Calculated properties

Task: estimate the PBEsol+DMFT result for Al2Co2CuIrMn2 (space group I222).
Answer: theoretical band gap 0.00 eV

Q: What does HSE06 hybrid DFT give for CdPb4S3Se2 (space group I4/mmm) (+2.4% axial strain along [001] at fixed cross-section)?
A: The theoretical band gap is 0.86 eV.

Task: estimate the HSE06 hybrid DFT result for C2F6Fe6Si (space group P-31m).
Answer: theoretical band gap 0.00 eV

Experiment gives AlGa2N3 (alloy, P63mc) a band gap of 4.09 eV (film, photoluminescence peak).
Task: estimate the HSE06 hybrid DFT result for AlGa2N3 (space group P3m1) (ε_biax = +2% in the (0001) plane).
Answer: theoretical band gap 3.62 eV

Q: What does TASK give for InAl4P4As (space group I-4) (on the lattice of GaAl4P4As)?
A: The theoretical band gap is 2.47 eV.

Task: estimate the DFT (PBEsol) result for Ag3Co2 (space group R-3m).
Answer: theoretical band gap 0.00 eV

Task: estimate the rev-vdW-DF2 result for Sn5Ge3O8 (space group P4mm) (+2.4% biaxial strain in the (001) plane).
Answer: theoretical band gap 0.79 eV

Q: What does r2SCAN-L give for Al4CoRh2 (space group P4/mmm)?
A: The theoretical band gap is 0.00 eV.

Q: What does HSEsol give for C3Cr4O (space group Cmmm)?
A: The theoretical band gap is 0.00 eV.

Q: What does WC give for PtZn2Al (space group P63/mmc)?
A: The theoretical band gap is 0.00 eV.

Experiment gives unstrained Sr2Nb2O7 (layered perovskite, Cmc21) a band gap of 3.9 eV.
Task: estimate the HSE06 hybrid DFT result for layered perovskite strontium pyroniobate (space group Cmc21) ([001] axis strained uniaxially by -0.8%).
Answer: theoretical band gap 4.13 eV

Task: estimate the r2SCAN meta-GGA result for MoTa2W5 (space group Pm).
Answer: theoretical band gap 0.00 eV

Task: estimate the r2SCAN meta-GGA result for Co3IrNi (space group Imm2).
Answer: theoretical band gap 0.00 eV

Q: What does HSE06 hybrid DFT give for SrLaF5 (space group P4/mmm)?
A: The theoretical band gap is 7.65 eV.

Q: What does rev-vdW-DF2 give for Al5Co2Pt (space group I4/mmm)?
A: The theoretical band gap is 0.00 eV.

Q: What does HSE06 hybrid DFT give for MgY2Ag (space group Fm-3m)?
A: The theoretical band gap is 0.00 eV.